A P-for-Si substitution (PSi) in GeSiCSn (Pmc2_1) (1 in 8) was studied in DFT (r2SCAN), where its cell length a equals 3.753 Å, its b equals 6.540 Å, its lattice constant c equals 5.928 Å, its average distance from the dopant site to its 2 nearest neighbors equals 1.853 Å and its per-atom volume change ΔV/V_0 equals 0.293 %.
The neutral Br self-interstitial (Br(i)) in SnCdNa2Br6 (R3) (30-atom cell, from the pure elements) was studied in DFT (r2SCAN), where its E_form equals 0.4 eV.
In experiments on AgCsF3 (I4/mcm), a = 6.489, c = 8.52 Å (tetragonal distorted perovskite). Within DFT (r2SCAN), AgCsF3 (I4/mcm) (remark: doubtful) is found to have a cell length a of 6.327 Å.
Within HISS, the PtIrGe2(010) surface (P2_1/m) (5.5 Å film) is found to have a theoretical E_g of 0.0 eV.
Within hybrid DFT (HSE06), Hf5TaAg2 (P-4m2) (remark: doubtful: it includes the strain energy of another functional's geometry) is found to have an E_form of 0.2 eV atom⁻¹.
Within DFT (r2SCAN), a neutral Ag-on-Pt antisite in MgPtPdAg (Pmmm) (32-atom cell, from the pure elements) is found to have an E_form of 0.4 eV.
the CeKSe4(100) surface (P4/nbm) (9.4 Å film) was studied in DFT-PBEsol, where its mean NN distance equals 2.676 Å, its extent of the slab's atomic coordinates along the surface normal equals 7.822 Å and its minimum atomic pair distance r_min equals 2.424 Å.
FeAl9Ag2Ti4 (Cm) (close pair) was studied in DFT-PBEsol, where its N(E) within ~0.4 eV of E_F equals 0.545 states/eV per atom, its spin polarisation near the Fermi level equals -8.85 %, its net spin magnetisation per cell equals 3.861 μB and its maximum local spin moment equals 2.135 μB.
Within DFT (r2SCAN), a Na-for-Ru substitution (NaRu) in Al3Ru2 (I4/mmm) (1 in 10) is found to have a cell length a of 3.097 Å, a lattice constant c of 14.47 Å, an average distance from the dopant site to its 14 nearest neighbors of 2.870 Å and a per-atom volume change ΔV/V_0 of 2.721 %.
Experimentally, Zr2N2S (P63/mmc) has an optical gap of 2.9 eV (film, nanostructure, 99 nm, ellipsometry). P substituting for N in Zr2N2S (P-3m1) (1 in 12) was studied in DSH, where its theoretical largest eigenvalue gap in the neighborhood of the Fermi level equals 0.940 eV and its theoretical energy separation between the highest filled and lowest empty states equals 0.940 eV.
Within DFT (LDA), MnNi5AlGa (Fmm2) is found to have a magnetic moment per atom of 0.5 μB/atom.
the CeCs2I6(111) surface (Fm-3m) (20.3 Å film) was studied in hybrid DFT (HSE06), where its theoretical E_g equals 1.9 eV.
Ga3Al5As8 (Pmm2) was studied in DFT (r2SCAN), where its theoretical largest eigenvalue gap in the neighborhood of the Fermi level equals 1.736 eV and its theoretical energy separation between the highest filled and lowest empty states equals 1.736 eV.
Within hybrid DFT (HSE06), Hg substituting for Au in La3AuGa3Ge2 (P31m) (1 in 6) (remark: doubtful: it includes the strain energy of another functional's geometry) is found to have a substitutional energy of 0.9 eV.
Within DFT (r2SCAN), the Sn3ScMg2(100) surface (Cmmm) (9.0 Å film) is found to have a theoretical E_g of 0.0 eV.
Within r2SCAN+rVV10, a neutral Cl vacancy (site 2 of 3) in CaMnCl6 (C2) (32-atom cell, from the pure elements) is found to have an E_form of 1.1 eV.
A Zn-for-Ga substitution (ZnGa) (site 3 of 4) in AlGa4P2Sb3 (R3m) (1 in 16) was studied in DFT-PBEsol, where its theoretical energy separation between the highest filled and lowest empty states equals 0.000 eV.
the Sn2Ni2ScLa(10-10) surface (P-3m1) (15.3 Å film) was studied in DFT (r2SCAN), where its work function Φ equals 4.6 eV.
Ni3Pd2Mn2Fe (P2/m) was studied in AM05 (remark: not the ground state), where its N(E) within ~0.4 eV of E_F equals 0.938 states/eV per atom, its spin polarisation near the Fermi level equals -45.71 % and its maximum local spin moment equals 3.539 μB.
Within DFT (r2SCAN), a Bi-for-Sr substitution (BiSr) in Ruddlesden-Popper strontium orthotitanate (I4/mmm) (1 in 10) (remark: doubtful) is found to have a net spin magnetisation per cell of 0.124 μB and a maximum local spin moment of 0.025 μB.
Within r2SCAN+SOC, a Si-for-Sb substitution (SiSb) in half-Heusler RuZrSb (1 in 8) is found to have a N(E) within ~0.4 eV of E_F of 1.087 states/eV per atom.
Within hybrid DFT (HSE06), a neutral Se vacancy defect (VSe) in Ba3SSe2 (P-3m1) (24-atom cell, from the pure elements) (remark: doubtful: it includes the strain energy of another functional's geometry) is found to have an E_form of 5.0 eV.
Zn4Cd2SSe5 (Cm) was studied in DFT (r2SCAN), where its cell length a equals 13.52 Å, its b equals 4.070 Å and its lattice constant c equals 11.62 Å.
Within optB86b-vdW, a Bi-for-Te substitution (BiTe) (site 1 of 2) in In2BaTe4 (Cccm) (1 in 16) is found to have a net spin magnetisation per cell of 1.001 μB and a maximum local spin moment of 0.440 μB.